Experimentally, MgAl2O4 (Fd-3m) has a volume of 9.42 Å³/atom (diffraction). calcium titanate-type magnesium aluminium oxide was studied in r2SCAN+D4, where its volume equals 8.5 Å³/atom.